Calculated properties

GGA-PBE predicts that GePdPtSi (Pm) (remark: doubtful: it includes the strain energy of another functional's geometry) has a formation energy from the elements of -0.5 eV atom⁻¹.
GGA-PBEsol gives a Nb dopant on a W site (site 2 of 2) in Si8TaW3 (P4/mmm) (1 in 6) a DOS within ~0.4 eV of EF of 0.228 states/eV per atom.
CHGNet 0.3.0 (machine-learned potential) gives Au (Fm-3m) a polycrystalline longitudinal elastic wave velocity vl of 2.556 km s⁻¹, a transverse acoustic velocity vT in polycrystalline form of 0.655 km s⁻¹ and an elastic Debye temperature θD of 84.67 K. Measurements on it find a longitudinal speed of sound of 3.251 km/s, a transverse speed of sound of 1.19 km/s (polycrystal) and a Debye temperature of 165 K (compiled low-temperature limit).
GGA-PBE predicts that the (11-20) CdHgSe3Zn surface (P3m1) (4.3 Å film) has an average nearest-neighbor distance of 2.511 Å, a film thickness (nucleus to nucleus) of 2.731 Å and a minimum atomic pair distance r_min of 2.400 Å.
r2SCAN meta-GGA predicts that delta′-Al3Li has a DOS within ~0.2 eV of EF of 0.292 states/eV per atom and an average electron speed at the Fermi level of 12.55 10⁵ m/s.
PBE+D3(BJ) predicts that the (110) surface of zinc-blende GaAs (F-43m) (14.2 Å film) (remark: doubtful: it includes the strain energy of another functional's geometry) has a specific surface energy of 0.8 J/m². When it is measured, the surface energy is 0.76 J/m² (single crystal, (110) face, double cantilever beam).
DFT-LDA gives a sheet of CdCl2-type I2Ni (4 layers) (remark: not the ground state) a magnetization M of 0.6 Bohr magnetons per atom.
GGA-PBE predicts that a neutral Cd-site vacancy (11-fold site) in γ-brass Au5Cd8 (26-atom cell, Cd-rich) (remark: doubtful) has a formation energy E_f of 0.3 eV.
GGA-PBE gives the (010) HfN2TiZr2 surface (Amm2) (11.5 Å film) an average nearest-neighbor distance of 2.174 Å, a film thickness (nucleus to nucleus) of 10.52 Å and a minimum atomic pair distance r_min of 2.100 Å.
r2SCAN meta-GGA gives a Sb dopant on a Mo site (site 2 of 2) in AsMo (P6_3/mmc) (1 in 16) (remark: doubtful) a substitution energy E_sub of 3.9 eV.
GGA-PBE gives a neutral S vacancy (site 3 of 4) in NbMo3S8 (Pmm2) (24-atom cell) a DOS within ~0.4 eV of EF of 0.204 states/eV per atom.
revPBE+D3(BJ) predicts that the (11-20) surface of LiCaGaAs2 (P3m1) (8.3 Å film) has a calculated band-gap energy of 0.7 eV.
PET-OMat-S (machine-learned potential) predicts that a neutral Ge-on-C antisite defect (site 2 of 2) in ordered Si1.5Ge0.5C (P3m1) (24-atom cell, from the pure elements) has a formation energy E_f of 1.0 eV.
r2SCAN meta-GGA gives neutral interstitial B in O2Os (P4_2/mnm) (24-atom cell) a displacement d_max of the most displaced host atom of 0.352 Å.
GGA-PBEsol predicts that a B dopant on a C site (site 3 of 3) in C3GeSi4 (Pm) (8.33% B) has a DOS within ~0.4 eV of EF of 0.094 states/eV per atom.
HSE06@PBE predicts that the (11-20) Pb3SeTe2 surface (P-3m1) (9.1 Å film) has a CBM depth below vacuum of 3.7 eV.
HSE06 hybrid DFT predicts that the (010) CoF4Li surface (P2_1/c) (4.8 Å film) (remark: not the ground state) has a CBM depth below vacuum of 6.2 eV.
PW91 gives Pt substituting for Fe (8-fold site) in Fe5Rh4Co (P4/m) (20% Pt) (remark: doubtful: the average over energy may be far from the value at the Fermi level itself, and can even change the other way) a DOS within ~0.4 eV of EF of 1.031 states/eV per atom and a DOS spin polarization near EF of -22.37 %.
GGA-PBEsol predicts that AlAs4Ga7Sb4 (Pm) has a formation energy from the elements of -0.2 eV atom⁻¹.
GGA-PBE predicts that a neutral In-on-Cu antisite (site 3 of 4) in InCu7O4 (C2/m) (24-atom cell) has an avg. 1NN radial relaxation around the defect (+ outward, − inward) of 0.509 Å and a displacement d_max of the most displaced host atom of 0.529 Å.
HSE06@PBE predicts that the (11-20) AsGa3P2 surface (P3m1) (3.9 Å film) has a CBM depth below vacuum of 3.4 eV.
GGA-PBEsol gives chalcopyrite As2GeMg a volume of 25 A^3/atom.
DFT-LDA gives rock-salt AsZr an a of 5.370 Å. Experimentally, AsZr (Fm-3m) has a = 5.434 Å (B1).
PW91 gives the (11-20) ordered InP0.5As0.5 surface (R3m) (6.4 Å film) a CBM depth below vacuum of 4.5 eV.
GGA-PBEsol predicts that the (010) Al2GaSb3 surface (Cm) (6.5 Å film) has a workfunction of 4.8 eV.
GGA-PBEsol gives a sheet of WSeTe (under +1.2% of biaxial strain in its plane) a calculated widest band gap in the vicinity of the Fermi level of 1.345 eV and a calculated occupied-unoccupied gap of 1.345 eV.
GGA-PBEsol gives the (11-20) AlAsInSb surface (R3m) (4.3 Å film) a VBM depth below vacuum of 5.2 eV.
AM05 predicts that Nb2SnV (Ama2) has a formation energy referenced to the Pm-3n phases of V3Sn and Nb3Sn of 35.23 meV atom⁻¹.
LAK predicts that the (001) Pb3Se2Te surface (Immm) (13.2 Å film) has a CBM depth below vacuum of 3.4 eV.
HSE06@PBE gives the (100) surface of Cd3SSe2 (I-4m2) (6.5 Å film) a VBM depth below vacuum of 6.3 eV.
HSE06 hybrid DFT gives a neutral Al vacancy in In2AlP3 (P3m1) (24-atom cell) (remark: doubtful: the moment doesn't fit the electron count, so bands are partly filled on this k-mesh) a calculated widest band gap in the vicinity of the Fermi level of 0.789 eV, a calculated occupied-unoccupied gap of 0.000 eV, a total magnetic moment per cell of 2 μB and a largest local spin magnetic moment μ_spin of 0.277 μB.
MACE-MPA-0 (machine-learned potential) gives Fe3Ni2 (C2/m) a formation energy from the elements of 0.0 eV atom⁻¹.